{"formula": "willemite-II trisilicon tetranitride", "xc": "PBE0@PBE", "calculated largest gap near EF [eV]": 6.242, "calculated gap between the highest occupied and lowest unoccupied levels [eV]": 6.242, "experiment": "Si3N4 (Fd-3m): band gap 4.85 eV (powder, soft X-ray emission and absorption)"}